Computed values

tetragonal AgSr2LiO4 (space group P4/mmm, #123) was studied in DFT (PBEsol), where its electron effective mass equals 1.06 m_e.

trigonal Sn6Ag5Au (space group P-3m1, #164) was studied in PET-OMat-S (machine-learned potential) (remark: without LO-TO splitting), where its highest zone-center phonon equals 164 cm-1.

Within DFT (PBEsol), rhombohedral ordered CuAl0.5Ga0.5O2 (space group R-3m, #166) (remark: without LO-TO splitting) is found to have a highest zone-center phonon of 774 cm-1.

orthorhombic VNbAl2O8 (space group Pmma, #51) (+2.4% biaxial strain in the (001) plane) was studied in DFT (PBEsol) (remark: doubtful), where its electron effective mass equals 4.03 m_e.

Within DFT (r2SCAN), tetragonal MnSiAl2 (space group I4/mmm, #139) is found to have a computed band gap of 0.0 eV.

Within hybrid DFT (HSE06), tetragonal LiZrGe (space group I4/mmm, #139) is found to have a computed band gap of 0.0 eV.

Within OFR2, tetragonal Rh2CrCa (space group P4/mmm, #123) is found to have a magnetic moment of 0.6 μB/atom.

rhombohedral calcium nitride chloride (space group R-3m, #166) (+1.5% shear strain between [1-100] and [11-20]) was studied in TPSS, where its energy relative to the unstrained cell equals 0.658 meV/atom and its shear stress equals 0.704 GPa.

Within r2SCAN+D4, trigonal Sb4TeSe3Cl4 (space group P3m1, #156) (on the lattice of Sb4TeSe3Br4) is found to have a computed smallest direct gap of 1.408 eV.

Within DFT-LDA, Fe3N8 (space group R-3m) (spins parallel) is found to have a volume of 9 Å³/atom.

Within SCAN, tetragonal AgCaAs (space group I41md, #109) is found to have a volume of 23 Å³/atom. Experiment gives AgCaAs (P-62m) a volume of 21.32 Å³/atom (diffraction).

monoclinic AgPd (space group P21/m, #11) (on the lattice of AuAg) was studied in DFT (PBEsol), where its bulk modulus equals 98 GPa.

tetragonal Mo8Al (space group I4/mmm, #139) was studied in DFT (r2SCAN), where its volume equals 16 Å³/atom.

rhombohedral Pb7Se6Te (space group R3m, #160) was studied in MACE-MPA-0 (machine-learned potential), where its volume equals 40 Å³/atom.

Within r2SCAN+rVV10, tetragonal ordered ScZr0.5Ti0.5Co2 (space group P4/mmm, #123) (+2.4% biaxial strain in the (100) plane) (remark: doubtful) is found to have a magnetic moment of 0.3 μB/atom.

NiPd5C2 (space group C2) was studied in r2SCAN-L (remark: doubtful: it includes the strain energy of another functional's geometry), where its formation energy equals 0.2 eV/atom.